Crystal & Symmetry & System & measured & Theory & Remark & Result \\
\hline
O$_6$Pb$_2$TiZr & I4mm & scandium-for-zirconium substitution, 1/4 substitution & - & r2SCAN & - & calculated widest band gap in the vicinity of the Fermi level 2.597 eV; calculated E$_{gap}$ (HOMO-LUMO) 0.000 eV \\
ordered Si$_{0.5}$Ge$_{0.5}$ & P$\bar{3}$m1 & gallium-for-silicon substitution (next to 4 Si), biaxial ε$_∥$ = -1.2% on (0001), doping level 1/16 & Si0.5Ge0.5 (alloy, amorphous): optical gap 1.43 eV (film, hydrogenated a-Si,Ge:H, about 50 at.% Ge, magnetron sputtered, Tauc plot) & r2SCAN & - & calculated widest band gap in the vicinity of the Fermi level 0.348 eV; calculated E$_{gap}$ (HOMO-LUMO) 0.000 eV \\
ordered Zr$_{0.5}$Ti$_{0.5}$O$_2$ & I$\bar{4}$m2 & -1% biaxial strain in the (001) plane & unstrained Zr0.5Ti0.5O2 (alloy, Pbcn): band gap 3.65 eV (diffuse reflectance at room temperature) & revTPSS & - & calculated widest band gap in the vicinity of the Fermi level 2.473 eV; calculated E$_{gap}$ (HOMO-LUMO) 2.473 eV \\
ordered Ge$_{0.2}$Si$_{0.8}$C & I$\bar{4}$m2 & neutral native carbon interstitial, supercell size: 50 atoms & - & PBEsol & doubtful: the moment doesn't fit the electron count, so bands are partly filled on this k-mesh & calculated widest band gap in the vicinity of the Fermi level 1.224 eV; calculated E$_{gap}$ (HOMO-LUMO) 0.000 eV \\
half-Heusler PtSbSc & F$\bar{4}$3m & neutral missing platinum atom, supercell size: 24 atoms & - & HSE06 & - & calculated widest band gap in the vicinity of the Fermi level 0.479 eV; calculated E$_{gap}$ (HOMO-LUMO) 0.479 eV \\
ordered AlSe$_{0.75}$S$_{0.25}$ & P3m1 & cadmium-for-aluminum substitution (site 4 of 4), 1/16 substitution & - & HSEsol & - & calculated widest band gap in the vicinity of the Fermi level 1.097 eV; calculated E$_{gap}$ (HOMO-LUMO) 0.085 eV; M$_{tot}$ per cell 0.999 Bohr magnetons; highest spin moment of any atom 0.094 Bohr magnetons \\
SnGe2O6 & C2 & neutral Ge interstitial, 36-atom cell & - & r2SCAN+rVV10 & - & calculated widest band gap in the vicinity of the Fermi level 2.189 eV; calculated E$_{gap}$ (HOMO-LUMO) 2.189 eV \\
O$_2$Si & P1 & aluminum-for-silicon substitution (site 1 of 4), 1/8 substitution & undoped O2Si (amorphous, fused silica): band gap 8.7 eV & HSE06@PBE & - & calculated widest band gap in the vicinity of the Fermi level 6.397 eV; calculated E$_{gap}$ (HOMO-LUMO) 0.798 eV; M$_{tot}$ per cell 1 Bohr magnetons; highest spin moment of any atom 0.167 Bohr magnetons \\
GeSiO4 & Cmmm & neutral O vacancy (next to 2 Ge and 1 Si), 24-atom cell & - & HSE06@PBE & - & calculated widest band gap in the vicinity of the Fermi level 3.344 eV; calculated E$_{gap}$ (HOMO-LUMO) 3.344 eV \\
C$_6$Si$_5$Sn & P31m & phosphorus-for-carbon substitution (site 2 of 3), 1/18 substitution & - & PBEsol & - & calculated widest band gap in the vicinity of the Fermi level 2.046 eV; calculated E$_{gap}$ (HOMO-LUMO) 0.000 eV \\
AlGa3N4 & P3m1 & O substituting for N (site 4 of 4), 1 in 16 & Al0.25Ga0.75N (alloy, amorphous): optical gap 4.1 eV (film, from transmission cutoff near 300 nm, UV-visible transmission) & r2SCAN+D3(BJ) & - & calculated widest band gap in the vicinity of the Fermi level 2.462 eV; calculated E$_{gap}$ (HOMO-LUMO) 0.000 eV \\
ordered KBr$_{0.75}$Cl$_{0.25}$ & Pm$\bar{3}$m & sulfur-for-bromine substitution, 1/12 substitution & - & HSE06+D3(BJ) & - & calculated widest band gap in the vicinity of the Fermi level 2.867 eV; calculated E$_{gap}$ (HOMO-LUMO) 1.979 eV; M$_{tot}$ per cell 1 Bohr magnetons; highest spin moment of any atom 0.507 Bohr magnetons \\
Li2O & R-3m & under +1.6% of biaxial strain in the (111) plane & unstrained Li2O (Fm-3m): band gap 8.0 eV (single crystal) & B3LYP & - & calculated widest band gap in the vicinity of the Fermi level 7.127 eV; calculated E$_{gap}$ (HOMO-LUMO) 7.127 eV \\
Al2AsSb & R3m & neutral Sb-on-Al antisite (next to 3 As and 1 Sb), 28-atom cell & - & rSCAN & - & calculated widest band gap in the vicinity of the Fermi level 0.821 eV; calculated E$_{gap}$ (HOMO-LUMO) 0.821 eV \\
In3Ga2AlN6 & Cm & neutral Ga-on-In antisite (site 1 of 3), 36-atom cell & - & r2SCAN+rVV10 & - & calculated widest band gap in the vicinity of the Fermi level 1.122 eV; calculated E$_{gap}$ (HOMO-LUMO) 1.122 eV \\
B$_2$MgO$_6$Ti & R$\bar{3}$ & indium-for-magnesium substitution, 1/4 substitution & - & AM05 & - & calculated widest band gap in the vicinity of the Fermi level 2.665 eV; calculated E$_{gap}$ (HOMO-LUMO) 0.000 eV \\